Formula	Symmetry	Case	Theory	Remark	Result	lab value
Mo4SSe7	#8	at 3 GPa	PET-OMAD-S+D3(BJ) (machine-learned potential)	-	V/N 17.7 Å3/atom	-
WCu2Al	#225	-	MACE-MPA-0 (machine-learned potential)	-	G_VRH 44.68 GPa; aggregate Young's modulus Y (VRH) 124.7 GPa; C11 216.7 GPa; C12 190.7 GPa; C44 95.30 GPa; Poisson's ratio (Voigt–Reuss–Hill average) 0.396	-
WAg	Pmma	-	SevenNet-l3i5 (machine-learned potential)	-	enthalpy of formation 0.69 eV per atom	-
SrNdV2O5	P4/mmm	-	GGA-PBEsol	-	computed E_gap 0.00 eV	-
GeSiO4	#20	-0.5% biaxial strain in the (010) plane	HSE06+D3(BJ)	-	computed E_gap 6.31 eV	-
HfO2 (hafnium(IV) oxide)	#137	+1% uniaxial strain along [001]	PET-OMat-S (machine-learned potential)	-	lowest optical phonon frequency at Γ (imaginary shown as negative) 47.23 cm-1	-
AlCu	#156	-	GGA-PBEsol	-	V/N 13.5 Å3/atom	AlCu (C2/m): volume = 14.03 Å³/atom (diffraction)
α-InI3O9	-	-	LDA	doubtful: it relaxed to a cell whose proportions differ from the given one's by over 8%	V/N 14.5 Å3/atom	volume = 15.97 Å³/atom (293 K, diffraction)
LaFe3Si2	#191	-	GGA-PBEsol	-	ρ 6.987 g/cm³; average nearest-neighbor distance 2.468 Å; unit-cell parameter a 5.259 Å; length of lattice vector c 3.599 Å; avg. NN distance at the Fe site (8 neighbors) 2.492 Å	-
MnCu7As4	#38	-	GGA-PBEsol	-	magnetic moment 0.27 μ_B/atom	-
SrPbTi2O6	P4/mmm	+2% biaxial strain in the (001) plane, other dimensions held	r²SCAN+rVV10	doubtful	harmonic mean of the directional hole effective masses 1.508 m0	-
LiCaN	#62	+2% biaxial strain in the (001) plane, other dimensions held	LDA	-	computed E_gap 1.43 eV	-
BaAl2HfO6	#123	at 2.5 GPa	revPBE	-	computed E_gap 2.14 eV	-
wurtzite gallium(III) antimonide	-	at 2 GPa	WC	doubtful: the gap is so narrow that the bands may be crossed or inverted	computed E_gap 0.12 eV	GaSb (P63mc): band gap = 0.84 eV (nanostructure, monochromated valence EELS onset)
LaAgGa3	#119	-	PET-MAD-S 1.6 (machine-learned potential)	-	V/N 20.3 Å3/atom	-
monoclinic tricadmium tellurate	-	+3% biaxial strain in the (010) plane	PET-MAD-S 1.6 (machine-learned potential)	-	strain energy per atom 13.55 meV atom⁻¹; mean in-plane stress (negative in compression) 5.551 GPa	-
MgFeTe2	#115	-	MACE-MPA-0 (machine-learned potential)	not the ground state	enthalpy of formation -0.27 eV per atom	-
Sc2TaBiO8	I-4	on the lattice of Sc2TaNbO8	PBE0	-	computed smallest direct gap 4.019 eV	-
VSeTe	-	freestanding sheet	PW91	-	maximum spin magnetic moment on a single atom 0.890 Bohr magnetons	-
Pt3Hg3Ga2	Pmm2	-	GGA-PBE	-	density of states within about 0.2 eV of the Fermi energy 0.329 states/eV per atom	-
BaHfGe2Cl	#9	-1.2% uniaxial strain along [100]	GGA-PBEsol	-	density of states within about 0.2 eV of the Fermi energy 0.433 states/eV per atom; strain energy per atom 0.834 meV atom⁻¹; uniaxial stress (+ tensile, − compressive) -0.636 GPa	-
A15 Nb3Pt	#223	at 6 GPa	GGA-PBEsol	-	V/N 16.4 Å3/atom	Nb3Pt (Pm-3n) at ambient pressure: volume = 16.96 Å³/atom (diffraction)
FeNbSe4	P2/m	at 2 GPa	rev-vdW-DF2	-	magnetic moment 0.12 μ_B/atom	-
GeSn2S3Se3	-	freestanding sheet	GGA-PBEsol	doubtful	electron affinity 5.57 eV	-